1. Nb2MoVS8 (space group P-6m2): HSE12s largest spin moment on one atom 1.218 μB
2. tavorite FeSO4F (space group C2/c): HLE16 (remark: not the ground state) largest spin moment on one atom 4.113 μB; vs lab value: ordered moment = 4.32 μB (for Fe, at 2 K, by neutron diffraction)
3. AgCoF4 (space group Cmmm): MS-B86bl (remark: not the ground state) largest spin moment on one atom 3.105 μB
4. EuTiO3Cl, (100) surface slab, thickness ~9 Å, S replacing the outermost O atoms: HSE12 largest spin moment on one atom 5.988 μB
5. FrNiBr3 (space group P63/mmc): EV93 largest spin moment on one atom 1.449 μB
6. Ni3Se4O10Cl2 (space group C2/m): mBEEF (remark: not the ground state) largest spin moment on one atom 1.672 μB
7. stannite-type CuMn2InSe4 (space group I-42m): GGA-PBEsol largest spin moment on one atom 4.000 μB
8. K2NaCrF6(110) slab (space group Fm-3m), 5.8-Å-thick slab: HISS largest spin moment on one atom 2.545 μB
9. ruthenia (space group P4_2/mnm, No. 136), Er substitutional on Ru, on 1 of 8 sublattice sites: r2SCAN-L largest spin moment on one atom 2.798 μB
10. α-copper(II) orthovanadate: r²SCAN largest spin moment on one atom 0.687 μB
11. VTeI (space group P21/m): rev-vdW-DF2 largest spin moment on one atom 1.974 μB
12. Cs2MnBr6 (space group Fm-3m): r²SCAN largest spin moment on one atom 3.270 μB